When Fe at the Co position in orthorhombic Ba$_{2}$CoO$_{4}$ (space group Pnma, no. 62) (substituted fraction x = 1/4) is calculated with r2SCAN (remark: not the ground state), the lattice constant a is 7.634 Å, the lattice constant b is 5.905 Å, the lattice constant c is 10.42 Å, the mean distance from the doped site to its 4 nearest neighbours is 1.775 Å and the change in volume per atom is -0.108 %. We ran MACE-MPA-0 (machine-learned potential) on D03 Fe$_{3}$Ga and found that its energy of formation is -0.11 eV per atom. We ran PBEsol on rhombohedral Al$_{2}$PAs (space group R3m, no. 160) and found that its calculated band gap is 1.29 eV. When 9R-ZnS is calculated with LDA, the volume is 18.7 Å³ per atom. Measurements on ZnS (10-layer polytype, P63mc) find a volume of 19.76 Å³/atom (diffraction). When tetragonal TaRu$_{2}$Al (space group P4/mmm, no. 123) is calculated with PET-OMAD-S (machine-learned potential), the elastic constant C44 is 114.6 GPa, the Poisson's ratio (Hill average) is 0.271, the longitudinal speed of sound in a polycrystal is 5.808 km/s, the transverse speed of sound in a polycrystal is 3.257 km/s and the elastic Debye temperature is 444.1 K. When a neutral Te vacancy (6-fold site) in rhombohedral Sb2Te3 (space group R-3m) (35-atom cell, Sb-rich) is calculated with optB88-vdW (remark: doubtful: it includes the strain energy of another functional's geometry), the defect formation energy is 1.35 eV. When O at the N position (next to 3 Al and 1 In) in orthorhombic InAlN$_{2}$ (space group Pmn2$_{1}$, no. 31) (doped with 25% oxygen) is calculated with PBEsol, the calculated gap between filled and empty levels is 0.000 eV. When ScTaO4 (space group Pc) is calculated with LDA, the energy of formation is -3.70 eV per atom. When a neutral P vacancy (site 1 of 5) in monoclinic In$_{4}$AlP$_{5}$ (space group Cm, no. 8) (relative to the pure elements, supercell of 30 atoms) is calculated with SevenNet-l3i5 (machine-learned potential), the defect formation energy is 2.01 eV. We ran r2SCAN on Ga at a substitutional site in cubic Au (space group Fm$\bar{3}$m, no. 225) (doped with 12.5% gallium) (remark: doubtful: the k-mesh, or the interpolation on it, may be too coarse) and found that its density of states within about 0.4 eV of the Fermi level is 0.290 states/eV per atom. We ran r2SCAN on neutral interstitial C in hexagonal YC$_{6}$ (space group P6$_{3}$/mmc, no. 194) (42-atom simulation cell) and found that its density of states within about 0.4 eV of the Fermi level is 0.188 states/eV per atom. We ran LDA on a sheet of BiSbTe3 (space group Cm) (2 layers) and found that its calculated smallest direct gap is 0.488 eV.